Calculated properties

tetragonal SrCu2Ge2 (P4/nmm, No. 129) / r2SCAN / cell volume per atom 18.4 Å³ per atom
tetragonal HfO2 / PBEsol / magnetization M 0.00 Bohr magnetons per atom
orthorhombic CdAs2 (Pna21, No. 33), gap: HSE06, wavelength: 589, thickness: 500 / r2SCAN+rVV10 with independent particles and HSE06's gap / polarization-dependent absorption edge shift 0.31 eV / absorption coefficient at 589 nm 11.94 per μm / maximum theoretical power conversion efficiency (PCE) of a solar absorber layer 500 nm thick 26.5 % / IPA optical dielectric constant 10.11; vs lab value: CdAs2 (I4122): electronic permittivity = 10 (high-frequency reflectivity)
Mn2TeO6 (P21212), transition: Curie / r2SCAN+U fit to orders, Monte Carlo / TC from Jij fitted to energies of spin configurations 243 K
TaNiB (Pnma) / HSE06 / calculated band gap 0.00 eV
triclinic CsHSO4·H2O (P1, No. 1) / r2SCAN+rVV10 / formation enthalpy -1.50 eV atom⁻¹
tetragonal PbMgSiTe4 (I-4, No. 82) / r2SCAN+rVV10 / magnetization M 0.00 Bohr magnetons per atom
trigonal Ce2ScCo6 (P-3m1, No. 164) / PBE / maximum local moment m_max 0.92 μB / spontaneous magnetization 0.22 T / Fermi-level spin polarization magnitude 35 % / magnetic energy difference ΔE = E_other − EFM (lowest-energy other order) 2 meV per magnetic atom
orthorhombic ZrFe2P2 (Pnma, No. 62), spin-unpolarized / r2SCAN / mass per unit volume 6.97 g cm⁻³ / cohesive energy (E_coh) 5.18 eV atom⁻¹
orthorhombic Rh2O3 (Pbcn, No. 60) / r2SCAN / formation enthalpy -0.89 eV atom⁻¹; vs lab value: Rh2O3 (phase not stated): formation enthalpy = -382.39 kJ/mol (298 K)
rhombohedral CsNaO (R-3m, No. 166) / rev-vdW-DF2 / E_exf 9.8 meV Å⁻²
rhombohedral YOCl / r2SCAN+D4 / cell volume per atom 19.4 Å³ per atom; vs lab value: YOCl (P4/nmm): volume = 16.75 Å³/atom (diffraction)
monoclinic LuScCl3 (C2/m, No. 12) / HSEsol / formation enthalpy -1.98 eV atom⁻¹
tetragonal LuZrNS2 (P4/nmm, No. 129) / HSE06 / magnetization M 0.00 Bohr magnetons per atom
CsSrTaO4 (P4/nmm) / r2SCAN / formation enthalpy -2.96 eV atom⁻¹
KLiOs2O6 (P63/mmc) / r2SCAN / magnetization M 0.00 Bohr magnetons per atom
orthorhombic TlSrHfF7 (Cmcm, No. 63) / r2SCAN / formation enthalpy -3.72 eV atom⁻¹
orthorhombic KLi4Eu2P4 (Immm, No. 71) / r2SCAN / cell volume per atom 19.8 Å³ per atom
tetragonal LiYbF4 (I41/a, No. 88) / HSE06 / calculated minimum direct energy gap 6.68 eV
C3HS2Cl3 (P-1) / r2SCAN+D4 / cell volume per atom 19.1 Å³ per atom
cubic Ag2O (Pn-3m, No. 224) / r2SCAN / mass per unit volume 7.15 g cm⁻³ / formation energy with respect to competing phases -10 meV/atom / cohesive energy (E_coh) 3.01 eV atom⁻¹; vs lab value: density = 7.1 g/cm³ (293 to 298 K), cohesive energy = 849.32 kJ/mol (298 K)
rhombohedral AlB2 (R3m, No. 160) / PBE / mass per unit volume 2.86 g cm⁻³ / formation energy with respect to competing phases 79 meV/atom / cohesive energy (E_coh) 5.28 eV atom⁻¹ / DOS at the Fermi level 0.15 per eV per atom; vs lab value: AlB2 (hexagonal, P6/mmm): density = 3.19 g/cm³ (X-ray)
monoclinic MgTiO2 (Cm, No. 8) / r2SCANh / calculated band gap 0.55 eV
tetragonal TiFe2P2 (I4/mmm, No. 139) / r2SCAN / cell volume per atom 11.9 Å³ per atom
cubic ZrIrSb (F-43m, No. 216) / r2SCAN+rVV10 / mass per unit volume 10.71 g cm⁻³ / formation energy with respect to competing phases -327 meV/atom / cohesive energy (E_coh) 6.55 eV atom⁻¹
rhombohedral MnIn2GaO6 (R3m, No. 160) / r2SCAN / maximum local moment m_max 3.09 μB / spontaneous magnetization 0.00 T / magnetic energy difference ΔE = E_other − EFM (lowest-energy other order) -73.6 meV per magnetic atom
tetragonal TiNiAs (P4/nmm, No. 129) / r2SCAN / calculated band gap 0.00 eV
MoS2 (Cm) / PBE / calculated minimum direct energy gap 0.51 eV
tetragonal SrHgSiS4 (I-4, No. 82) / DD-RSH-CAM with spin-orbit coupling / calculated DD-RSH-CAM minimum direct gap minus fundamental gap 0.76 eV
tetragonal Eu2GaO4 (I4/mmm, No. 139) / r2SCAN / maximum local moment m_max 6.32 μB / spontaneous magnetization 1.70 T / Fermi-level spin polarization magnitude 100 % / magnetic energy difference ΔE = E_other − EFM (lowest-energy other order) 3 meV per magnetic atom
monoclinic Pr2BC (C2/m, No. 12) / r2SCAN+rVV10 (remark: 4f moments left out) / magnetization M 0.00 Bohr magnetons per atom
orthorhombic RbNi3O6 (Cmcm, No. 63) / r2SCAN+rVV10 (remark: the magnetic order is undecided) / magnetization M 0.00 Bohr magnetons per atom